At the PBE level, a neutral cadmium vacancy defect (site 1 of 3) in trigonal CdZnSSe in P3m1 (36-atom cell) (remark: doubtful) shows a total spin magnetic moment of the cell of 0.238 μ_B and a largest atomic spin magnetic moment of 0.048 μ_B.
At the PBEsol level, the (11-20) surface of Li2TaNbO6 in R-3 (7.7 Å film) shows an ionization potential (IP) of 6.96 eV.
According to r2SCAN, a neutral silicon vacancy defect (site 2 of 5) in orthorhombic Si7C in Amm2 (32-atom cell, Si-rich) has an E_f of 2.03 eV.
At the r2SCAN level, the (11-20) surface of PbSnSe2 in R-3m (8.7 Å film) shows an electron affinity of 3.51 eV.
At the PBEsol level, a neutral oxygen vacancy defect (site 6 of 6) in monoclinic Al3GaO6 in Cm (30-atom cell) shows an average outward movement of the atoms coordinating the defect site of -0.045 Å and a max. displacement of host atoms of 0.216 Å.
According to HSE06@PBE, AlGa2B3N6 in Cm has a computed Eg of 4.29 eV.
At the PET-OMAD-S+D3(BJ) (machine-learned potential) level, a sheet of HfSeS in P3m1 (2 layers) shows a cleavage energy of 0.69 J m⁻².
At the PBE+D3 level, the monoclinic Te2Se(100) surface in C2 (7.2 Å film) shows a specific surface energy of 0.32 J m⁻².
At the PBE level, cubic Al4As3P in P-43m shows a harmonic mean of the directional hole effective masses of 0.264 m₀.
According to WC, the WC-type vanadium nitride(11-20) surface (8.1 Å film) has a near-Fermi-level density of states (DOS, window half-width ≈ 0.2 eV) of 0.613 states/eV per atom.
At the r2SCAN level, the orthorhombic RuPt(100) surface in Pmn2_1 (4.1 Å film) shows a specific surface energy of 2.52 J m⁻².
According to r²SCAN+D3(BJ)-ATM, substitutional antimony on the tungsten site (site 2 of 2) in monoclinic W2Mo2S7Se in Cm (1 in 4) (remark: doubtful) has a total spin magnetic moment of the cell of 0.125 μ_B and a largest atomic spin magnetic moment of 0.030 μ_B.
At the PBE level, substitutional cadmium on the aluminum site (site 2 of 2) in monoclinic ScInAl4N6 in Cm (8.33% Cd) shows a lattice constant a of 5.719 Å, a unit-cell parameter b of 9.937 Å, a length of lattice vector c of 5.192 Å, an average distance from the dopant site to its 4 nearest neighbors of 2.212 Å and a relative variation of the volume per atom of 2.725 %.
At the mBJ level, monoclinic Al8P3As2Sb3 in Pm shows a harmonic mean of the directional hole effective masses of 0.304 m₀.
At the r2SCAN level, the trigonal CoNi2(0001) surface in P-3m1 (12.0 Å film) shows an electron work function of 4.74 eV.
According to RPBE, the (111) surface of L12 TaCo3 in Pm-3m (10.4 Å film) has a near-Fermi-level density of states (DOS, window half-width ≈ 0.2 eV) of 1.323 states/eV per atom.
According to PBEsol, substitutional gallium in tetragonal carbon in I4_1/amd (under -1% of biaxial strain in the (001) plane, 1 in 32) has a substitution energy E_sub of 8.34 eV.
At the LDA level, the tetragonal SrSnP(100) surface in P4/nmm (6.5 Å film) shows an electron work function of 3.18 eV.
According to PBEsol, the orthorhombic W2MoSi6(100) surface in Fmmm (9.1 Å film) has a near-Fermi-level density of states (DOS, window half-width ≈ 0.2 eV) of 0.490 states/eV per atom.
At the PET-OMat-S (machine-learned potential) level, ZB indium arsenide shows a Hill shear modulus of 26.13 GPa, a Young's modulus E in the Hill approximation of 66.55 GPa, a second-order elastic constant C11 of 72.17 GPa, a second-order elastic constant C12 of 37.38 GPa, a second-order elastic constant C44 of 34.33 GPa and a polycrystalline Poisson's ratio ν (Hill average) of 0.274. When it is measured, the shear modulus is 29.5 GPa (isotropic average of measured elastic constants), the Young's modulus is 74 GPa, the C11 is 83.29 GPa (zincblende, 298 K, n-type, ultrasound), the C12 is 45.26 GPa (zincblende, 298 K, n-type, ultrasound), the C44 is 39.6 GPa (single crystal, 300 K) and the Poisson's ratio is 0.3.
At the PBEsol level, Ni2Cu in I4/mmm shows a lattice constant a of 2.472 Å, a length of lattice vector c of 10.53 Å, a ρ of 9.335 g cm⁻³, an average nearest-neighbor distance of 2.439 Å and a minimum atomic pair distance r_min of 2.423 Å.
According to PBEsol, trigonal InGaSb2 in P3m1 (remark: doubtful) has a second-order elastic constant C44 of 19.89 GPa, a polycrystalline Poisson's ratio ν (Hill average) of 0.298, a theoretical Vickers hardness (Hv, empirical model) of 3.324 GPa, an aggregate compressional wave velocity VP of 3.675 km s⁻¹, a transverse wave speed cT in a polycrystalline solid of 1.971 km s⁻¹ and a θD^el of 207.8 K.
At the r2SCAN level, a neutral aluminum vacancy defect in 211 MAX phase Nb2CAl (32-atom cell) shows an average outward movement of the atoms coordinating the defect site of -0.015 Å and a max. displacement of host atoms of 0.079 Å.
At the PBE+D3 level, a neutral sulfur-on-nitrogen antisite in rhombohedral In2NS in R-3m (28-atom cell) shows a near-Fermi-level density of states (DOS, window half-width ≈ 0.4 eV) of 0.259 states/eV per atom.